Simulation summary

Hg₆ZnSeTe₆ (R3m, rhombohedral); Stillinger-Weber (force field); bulk modulus B 46 GPa
WSeTe, two-dimensional (2D) nanosheet, +0.8% in-plane biaxial strain; GGA-PBE (remark: doubtful); valence band maximum below the vacuum level 5.3 eV
InSb₃S₆ (R3m, rhombohedral), under +6.75% shear between [11-20] and [1-100]; vdW-DF-C09; electron effective mass 0.25 m_0
Li₂ZnO₄ (I4₁/amd, tetragonal); GGA-PBEsol (remark: without LO-TO splitting); highest Γ-point phonon frequency 549 cm-1
WMoS₄ (P-3m1, trigonal); rev-vdW-DF2; D_calc 6.305 g/cm^3; mean nearest-neighbour distance 2.413 Å; lattice constant a 3.168 Å; cell length c 24.72 Å; ⟨dNN⟩ (S site, 3-fold coordination) 2.413 Å
BaSi₆N₈ (Imm2, orthorhombic), ε_biax = -0.5% in the (100) plane; GGA-PBE; volume per atom 12 Å³/atom
TaNbW₂ (F-43m, cubic), P = 6 GPa; PW91; electronic density of states near the Fermi level (within about 0.2 eV) 0.663 states/eV per atom; Fermi velocity averaged over the Fermi surface 7.117 10⁵ m/s
MgZn₄O₅ (C2/m, monoclinic), ε_biax = -1% in the (001) plane; GGA-PBEsol; electron effective mass 0.22 m_0
ceria (CeO₂), ε_[110] = -2%, uniaxial; PET-OMat-S (machine-learned potential); strain energy per atom 2.762 meV per atom; applied uniaxial stress (σ > 0 for tension) -3.295 GPa
CsPbFBr₂ (P4/mmm, tetragonal); LDA; lattice constant a 5.903 Å; cell length c 4.637 Å; D_calc 5.333 g/cm^3; mean nearest-neighbour distance 2.859 Å; shortest bond length from Br to its first coordination sphere 2.951 Å; longest Br–neighbour distance in the first coordination sphere 2.951 Å
half-Heusler DyPtBi; AM05+U; net spin moment 1.6 μB/atom
CrN (I4/mmm), +0.75% shear strain between [110] and [001]; GGA-PBEsol; largest local spin magnetic moment μ_spin 2.175 μ_B; strain energy per atom 0.123 meV per atom; shear stress σs 0.644 GPa [measured: unstrained CrN (orthorhombic antiferromagnetic, Pnma): ordered moment 2.36 μB (for Cr, neutron diffraction)]
NaBiHf₂O₆ (Fm-3m, cubic); GGA-PBEsol; formation energy per atom -2.6 eV/atom
Tl4HfSnF12 (P-3m1); MACE-MPA-0 (machine-learned potential); shear modulus (VRH average) 9.55 GPa; Young's modulus E in the Hill approximation 25.33 GPa; stiffness matrix element C11 39.67 GPa; stiffness matrix element C12 22.37 GPa; stiffness matrix element C13 15.52 GPa; stiffness matrix element C33 34.69 GPa
SnWO₅ (Pmn2₁, orthorhombic), -3.6% uniaxial deformation along [001], cell otherwise fixed; GGA-PBEsol; mean nearest-neighbour distance 1.871 Å; shortest bond length from O to its first coordination sphere 1.773 Å; longest O–neighbour distance in the first coordination sphere 2.032 Å
HfZr₂MoN₄ (C2/m, monoclinic); r²SCAN; D_calc 9.278 g/cm^3; mean nearest-neighbour distance 2.210 Å; lattice constant a 10.43 Å; unit cell dimension b 3.175 Å; cell length c 5.663 Å; ∠(a, c) of the conventional cell 101.7 deg
CaMgF2I2 (R-3m); HSE06@PBE; calculated band gap 4.3 eV
Al3PAs2 (Imm2), at 1.5 GPa; B3LYP; calculated band gap 2.9 eV
Ca7NiIr2O12 (R32); PBE+U; formation energy per atom -2.5 eV/atom
Ti₂V₂Si₃Pd (Pm, monoclinic); GGA-PBE; volume per atom 15 Å³/atom
zinc silicon nitride (ZnSiN₂) (R3m, rhombohedral), biaxially strained by +3% in the (10-10) plane, cell otherwise fixed; r²SCAN+rVV10; strain energy per atom 24.88 meV per atom; avg. in-plane stress (+ = tension) 11.77 GPa
CuSn₂ZnO₄ (P4mm, tetragonal), P = 2 GPa; r²SCAN+D3(BJ); lattice constant a 3.792 Å; cell length c 7.567 Å; D_calc 6.569 g/cm^3; mean nearest-neighbour distance 2.029 Å
cubic potassium hexachlorostannate (Fm-3m, cubic), ε_biax = +0.75% in the (001) plane; HSE; calculated band gap 3.8 eV
ZnSn₅O₆ (Cm, monoclinic); GGA-PBE; hole effective mass mh* harmonically averaged over directions 0.929 m_0